Computed values

Fe-Zn-Al compound Fe4ZnAl3 [I4/mmm] / revTPSS / formation enthalpy -0.16 eV per atom
L12 YPt3 / r2SCAN / formation enthalpy -1.06 eV per atom [measured: formation enthalpy = -347.6 kJ/mol, or -0.9007 eV/atom (direct synthesis calorimetry)]
hafnium lead carbide Hf6Pb3C4 [P-6m2] / r2SCAN / ρ_calc 12.59 g/cm³ / formation energy with respect to competing phases 32 meV per atom / crystal binding energy relative to isolated atoms 6.71 eV per atom / D(E_F) 0.40 per eV per atom
delafossite CuTaN2 [R-3m] / r2SCAN / formation enthalpy -0.70 eV per atom
zinc selenide ZnSe [Pnnm] / r2SCAN+rVV10 / ρ_calc 5.31 g/cm³ / formation energy with respect to competing phases 13 meV per atom / crystal binding energy relative to isolated atoms 3.01 eV per atom [measured: ZnSe (F-43m): density = 5.27 g/cm³ (Irtran 4), cohesive energy = 2.58 eV per atom (printed per chemical bond, four bonds per atom pair)]
calcium magnesium tungsten oxide CaMgW2O8 [C2/m] / an estimate of Ce³⁺'s light (r2SCAN+U ΔSCF and a learned potential's force constants) / estimated ΔE_Stokes(Ce³⁺) 0.54 eV / estimated FWHM of each of the two Ce³⁺ emission bands at room temperature 299 meV
mercury zinc beryllium selenide Hg4Zn3BeSe8 [C2] / r2SCAN+rVV10 / hydrogenic donor ionization energy E_D 4.1 meV / donor Bohr radius 112.0 Å / static dielectric constant for point-charge screening 15.6
scandium aluminum carbide ScAl3C3 [Pnma] / r2SCAN+rVV10 / ρ_calc 3.33 g/cm³ / formation energy with respect to competing phases -86 meV per atom / crystal binding energy relative to isolated atoms 6.02 eV per atom
Mo-Pt compound MoPt2 [Immm] / r2SCAN / ρ_calc 17.81 g/cm³ / formation energy with respect to competing phases -70 meV per atom / crystal binding energy relative to isolated atoms 6.03 eV per atom / D(E_F) 0.60 per eV per atom
SiO2 [R-3] / r2SCAN / magnetic moment 0.00 μ_B/atom
CaCu9In2 [P4/mbm], (201) surface / r2SCAN / surface energy σ 1.35 J/m2
CuGaO2 [Pna21] / HSE06 / calculated E_g 1.31 eV [measured: band gap = 1.47 eV (powder, diffuse reflectance absorption edge)]
Hf15Ti4C16As4(0001) surface [P-3m1] / r2SCAN+rVV10 / workfunction 5.37 eV
cesium palladium iodide Cs6PdI4 [R-3c], (11-20) surface / r2SCAN+rVV10 / surface energy σ 0.15 J/m2
La4O4(O2)3 [C2/m] / HSE06 / calculated minimum direct band gap 2.16 eV
Li16Zn8Ge8O31(O2) [P1] / HSE06 / calculated E_g 4.24 eV
ordered Hf0.5Zr0.5O2(1 1 -1) surface [P-1] / r2SCAN / semilocal IP 7.19 eV / electron affinity at the semilocal level 2.89 eV
LiSr2SbTe [P6_3/mmc], neutral V(Te) center / r2SCAN+rVV10 / net magnetic moment of the vacancy supercell relative to the pristine supercell 0.00 Bohr magnetons
strontium tungsten nitride SrWN2 [P6_3/mmc] / HSE06 / calculated minimum direct band gap 1.77 eV / calculated electronic band gap E_g with SOC included 0.33 eV
Y3NTe3 [P21/c] / r2SCAN+rVV10 / ρ_calc 5.60 g/cm³ / formation energy with respect to competing phases -3 meV per atom / crystal binding energy relative to isolated atoms 5.41 eV per atom
titanium tungsten nitride TiWN2 [P6_3/mmc] / r2SCAN / formation enthalpy -0.97 eV per atom
Be6PbGe5P12 [C2] / r2SCAN / B_0 87 GPa
sodium technetium oxide NaTcO4 [Cmcm] / r2SCAN / mean atomic volume 16.1 Å3/atom
Ba16TiOsW6O40 [P1] / r2SCAN / magnetic moment 0.00 μ_B/atom